With r²SCAN+D3(BJ), we obtain for SbSe₂ (space group No. 166) an electronic DOS in a window of about ±0.2 eV centered on the Fermi energy of 0.618 states/eV per atom. Calculations on Heusler MnCo₂Sn (+1% biaxial strain parallel to (111)) with HSE06 hybrid DFT yield a calculated energy band gap of 0.00 eV. Calculations on rock-salt ZnS (space group Fm-3m) (-1.6% biaxial strain in the (001) plane) with DFT-LDA yield an atomic volume of 15.0 Å^3/atom. In the lab, unstrained ZnS (4-layer polytype, P63mc) shows a volume of 19.81 Å³/atom (diffraction). With rev-vdW-DF2, we obtain for SbAlCl₆ (space group No. 12) an E_f of -1.33 eV/atom.